formula	symmetry	experimental value	functional	calculated band-gap energy [eV]
NPS	I212121, No. 24	-	hybrid DFT (HSE06)	3.60
IrLaSi	P213, No. 198	band gap 0 eV (a metal, no gap)	DFT (r2SCAN)	0.00
PN2H	Cc	-	hybrid DFT (HSE06)	6.11
ilmenite-type LiNbO3	R-3, No. 148	LiNbO3 (ferroelectric, congruent, R3c): optical gap 3.94 eV (UV-VIS absorption)	an optimally tuned hybrid with spin-orbit coupling	6.14
K2S3	Cmc21, No. 36	-	GW (G0W0 from r2SCAN)	3.24
AuCdLa	P-62m, No. 189	-	r2SCAN+rVV10	0.00
GeI2Y2	R-3m, No. 166	-	hybrid DFT (HSE06)	0.59
CCsFHgO3	P-6, No. 174	-	DD-r2SCANH with spin-orbit coupling	5.28
AgF4O2Re	P-421m, No. 113	-	hybrid DFT (HSE06)	3.39
NaPbF3	P63	-	hybrid DFT (HSE06)	5.71
Te4Th	P4/nmm, No. 129	-	rev-vdW-DF2	0.00
CsCl-type ClK	-	ClK (NaCl structure, Fm-3m): band gap 8.5 eV (approximate value)	hybrid DFT (HSE06)	6.52